Q: What does an optimally tuned hybrid with spin-orbit coupling give for Li2CdSiSe4 (Pmn21, no. 31)?
A: The calculated bandgap is 3.8 eV.

Q: What does DFT (r2SCAN) give for a FeIr8(301) slab (I4/mmm, no. 139)?
A: The specific surface energy is 2.4 J/m^2.

Q: What does r2SCAN+rVV10 give for a monoclinic gallium telluride(20-1) slab?
A: The IP is 5.2 eV.
Experimentally, GaTe (C2/m) has an ionisation energy of 4.95 eV.

Task: estimate the DFT (r2SCAN) result for IrPtSi (F-43m).
Answer: magnetic moment 0.0 μ_B/atom

Q: What does DFT (r2SCAN) give for CuGe2As3 (Cc, no. 9)?
A: The bulk modulus is 72 GPa.

Task: estimate the DFT (r2SCAN) result for TiMoC2 (I41/amd).
Answer: modulus of rigidity (G) 206 GPa and modulus of elasticity in tension 507 GPa

Task: estimate the DFT (r2SCAN) result for cubic perovskite AgZnF3.
Answer: mass per unit volume 6.04 g/cm^3, formation energy with respect to competing phases 33 meV atom⁻¹ and atomization energy per atom 3.39 eV per atom

Task: estimate the DFT (r2SCAN) result for a BeAl2C2(01-11) slab (P-3m1, no. 164).
Answer: specific surface energy 2.0 J/m^2

Q: What does revTPSS give for Ni5B4 (P21/m)?
A: The mass per unit volume is 7.70 g/cm^3 and the DOS at EF is 0.41 per eV per atom.

Q: What does hybrid DFT (HSE06) give for cadmium metagermanate perovskite?
A: The calculated smallest direct gap is 2.94 eV and the calculated band gap in the presence of spin-orbit coupling is 2.94 eV.

Task: estimate the DFT (r2SCAN) result for SrRu2As2 (I4/mmm).
Answer: average volume per atom 20 Å^3/atom

Q: What does r2SCANh give for Cd15SnGe16N32 (P1, no. 1)?
A: The formation energy is -0.1 eV per atom.

Q: What does r2SCAN+rVV10 give for the (21-30) surface of GeSi3C4 (P63mc)?
A: The specific surface energy is 2.9 J/m^2.

Q: What does a learned potential, on slabs that it relaxed and DFT didn't give for Ta4AsSe (Pmma, no. 51)?
A: The area-weighted surface energy of the Wulff shape (MLIP-relaxed slabs, no DFT relaxation) is 0.81 J/m^2, the fractional contribution of the dominant facet family to the Wulff surface area, using MLFF-relaxed rather than DFT-relaxed slabs is 70 %, the flatness of the equilibrium crystal shape from slabs relaxed with a machine-learning potential rather than DFT is 4.94, the elongation of the Wulff construction from slabs optimized with a machine learning interatomic potential but not with DFT is 1.01 and the sphericity Ψ of the Wulff construction from slabs optimized with a machine-learned interatomic potential and not with DFT is 0.63.

Q: What does r2SCAN+rVV10 give for a copper(I) phosphide(10-11) slab (P63/mmc, no. 194)?
A: The specific surface energy is 1.1 J/m^2.

Q: What does DFT (r2SCAN) give for NaNb3Bi2 (P4/mmm, no. 123)?
A: The calculated bandgap is 0.0 eV.

Task: estimate the DFT (r2SCAN) result for WTcIr2 (Ama2, no. 40).
Answer: formation energy -0.3 eV per atom

Q: What does DFT (r2SCAN) give for a Hf6Pb3C4(0001) slab (P63/mmc, no. 194)?
A: The specific surface energy is 0.1 J/m^2.

Task: estimate the r2SCAN+U result for PbCuO2 (Imma, no. 74).
Answer: magnetic moment 0.0 μ_B/atom

Q: What does hybrid DFT (HSE06) give for K2MgTe2 (Ibam, no. 72)?
A: The calculated smallest direct gap is 3.41 eV and the calculated band gap in the presence of spin-orbit coupling is 3.16 eV.

Q: What does r2SCAN+rVV10 give for CaGaSbO (R3m, no. 160)?
A: The formation energy is -1.6 eV per atom.

Q: What does DFT (r2SCAN) give for Ti4CuAu3 (Pmmn, no. 59)?
A: The bulk modulus is 144 GPa.

Q: What does DFT (r2SCAN) give for tantalum disulfide (P63/mmc, no. 194) (nonmagnetic calculation)?
A: The average volume per atom is 20 Å^3/atom.
Measurements on TaS2 (P63/mmc) find a volume of 19.18 Å³/atom (diffraction).

Q: What does DFT (r2SCAN) give for a MoNiPd(001) slab (Pmmn, no. 59) (nonmagnetic calculation)?
A: The work function Φ is 5.0 eV.

Task: estimate the DFT (r2SCAN) result for Mn2NiPd5 (Cmmm, no. 65).
Answer: average volume per atom 14 Å^3/atom

Q: What does DFT (r2SCAN) give for YCuTh2O5Se (P4/nmm, no. 129)?
A: The mass per unit volume is 8.37 g/cm^3, the formation energy with respect to competing phases is 14 meV atom⁻¹ and the atomization energy per atom is 7.03 eV per atom.

Q: What does the study of a molecule's splitting in DFT (r2SCAN, on a path from the gas that only a learned potential relaxed) give for the (112) surface of Re2OsGeAs6 (I4/mmm) (remark: on (112))?
A: The r2SCAN activation energy for H2 dissociation from the gas phase is 0 eV.

Task: estimate the DFT (r2SCAN) result for TaSi2 (Cmcm).
Answer: magnetic moment 0.0 μ_B/atom

Task: estimate the hybrid DFT (HSE06) result for Zn3Al2Sn3N8 (Pc).
Answer: calculated smallest direct gap 1.95 eV

Task: estimate the DFT (r2SCAN) result for BaBiO3 (P21/c).
Answer: area-weighted mean surface energy from the Wulff construction 0.49 J/m^2, fraction of the Wulff shape covered by the predominant {hkl} family 25 %, equilibrium morphology flatness 1.11, degree of elongation of the equilibrium particle shape 1.1, equilibrium morphology sphericity 0.90 and energy of formation of a 5 nm nanocrystal -1.853 eV per atom

Q: What does hybrid DFT (HSE06) give for Ho2(SeO3)3 (P63/m) (remark: 4f levels left out)?
A: The calculated bandgap is 6.3 eV.

Q: What does hybrid DFT (HSE06) give for Ba2Al2S5 (C2/c, no. 15)?
A: The average volume per atom is 26 Å^3/atom.